wurtzite GaAs (P63mc): calculated and measured properties

Lattice constant a: calculated: DFT (r2SCAN) 3.994 Å; DFT (PBE) 4.053 Å; hybrid DFT (HSE06) 4.005 Å; DFT (PBEsol) 3.991 Å; DFT (LDA) 3.955 Å | lab: 3.989 Å (powder)
Lattice constant c: calculated: DFT (LDA) 6.523 Å; hybrid DFT (HSE06) 6.599 Å; DFT (PBE) 6.679 Å; DFT (PBEsol) 6.58 Å; DFT (r2SCAN) 6.587 Å | lab: 6.564 Å (powder)